Calculated properties

formula & symmetry & experiment & theory & calculated smallest direct band-gap energy E$_{g}$,dir [eV] \\
\hline
Sn$_{2}$RbBr$_{5}$ & I4/mcm, tetragonal & optical gap 3.2 eV (powder, optical spectroscopy) & r2SCAN, corrected for spin-orbit coupling & 2.75 \\